Computed values

We ran GGA-PBEsol on BWO (Aea2) (remark: without LO-TO splitting) and found that its highest optical phonon frequency at Γ is 970 cm⁻¹. In the lab, Bi2WO6 (orthorhombic Aurivillius, Pca21) shows a highest zone-centre phonon of 816 cm⁻¹ (powder, 300 K, Raman).
When cesium rubidium indium fluoride (Cs2RbInF4) (P2/m) is calculated with PET-MAD-S 1.6+D3(BJ) (machine-learned potential) (remark: without LO-TO splitting), the highest optical phonon frequency at Γ is 238 cm⁻¹.